First-principles data

ZrTiS₄ in P3̄m1 (ε_biax = +3% in the (0001) plane) was studied in PBE+D3(BJ) (remark: doubtful: the gap is so narrow that the bands may be crossed or inverted), where its calculated band gap equals 0.1 eV. CoSbO4 in I-4m2 (+0.8% biaxial strain in the (100) plane) was studied in DFT (PBE) (remark: doubtful), where its largest single-site spin moment (m_max) equals 0.943 μ_B. In₂GaAlSe₆ in R3 (-0.5% uniaxial deformation along [112̄0]) was studied in DFT (PBE), where its avg. transverse strain εT equals 0.173 %. InAlBi₂ in P3m1 was studied in SevenNet-l3i5 (machine-learned potential), where its bulk modulus B equals 33 GPa. A nanosheet of MoSTe (in-plane εxx = εyy = +3%) was studied in PET-MAD-S 1.6 (machine-learned potential) (remark: without LO-TO splitting), where its highest-frequency Γ mode without LO–TO splitting equals 375 cm⁻¹. Y₃Sc₄N₇ in R3m was studied in HSEsol, where its calculated Eg (direct) equals 1.653 eV. NiAs2O4 in P42/mbc was studied in PBE+U, where its V/N equals 14 A^3/atom. In experiments on GaAs (zincblende, F-43m), the band gap is 1.42 eV (300 K, spectroscopic ellipsometry). wurtzite GaAs in P6₃mc was studied in GW (G0W0 from PBE), where its calculated Eg (direct) equals 0.573 eV. NaCdO₂ in R3̄m was studied in PW91, where its calculated band gap equals 0.0 eV. Fe₂CoPdB₂ in Pma2 (in the Fe₂CoNiB₂ lattice) was studied in DFT (PBEsol), where its net spin moment equals 0.6 μB per atom. Within SevenNet-l3i5 (machine-learned potential), LiLaRu₂O₆ in P4/mmm is found to have a V/N of 12 A^3/atom. As measured, LiPb (ζ) has a formation enthalpy of -61.2 kJ/mol, or -0.317 eV/atom. LiPb in Fdd2 was studied in DFT (PBEsol), where its formation enthalpy equals -0.2 eV per atom. As measured, Na0.5Bi0.5TiO3 (alloy, rhombohedral perovskite, R3c) at ambient pressure has a density of 6.01 g/cm³ (ceramic, X-ray density, powder XRD Rietveld). Within DFT-LDA, NaBiTi2O6 in Cmm2 (at 4 GPa) is found to have a density of 6.214 g/cm³, a ⟨dNN⟩ of 1.951 Å and a shortest interatomic distance involving Bi of 2.301 Å. PtPb2 in I4/mmm was studied in PBE+D3(BJ), where its N(E) within ~0.2 eV of EF equals 0.606 states/eV per atom, its mean magnitude of the group velocity on the Fermi surface equals 7.501 10⁵ m/s, its G_Hill equals 11.41 GPa, its E_Hill equals 32.08 GPa, its elastic stiffness constant C11 equals 83.43 GPa and its elastic stiffness constant C12 equals 57.69 GPa. In experiments on NiBe (Pm-3m), the Young's modulus is 186 GPa. CsCl-type NiBe was studied in revTPSS, where its N(E) within ~0.2 eV of EF equals 0.474 states/eV per atom, its mean magnitude of the group velocity on the Fermi surface equals 4.495 10⁵ m/s, its G_Hill equals 105.3 GPa, its E_Hill equals 268.2 GPa, its elastic stiffness constant C11 equals 275.4 GPa and its elastic stiffness constant C12 equals 158.4 GPa. Within r2SCAN meta-GGA, ZrSnO₄ in C2 (ε_biax = +0.5% in the (001) plane) is found to have a V/N of 25 A^3/atom.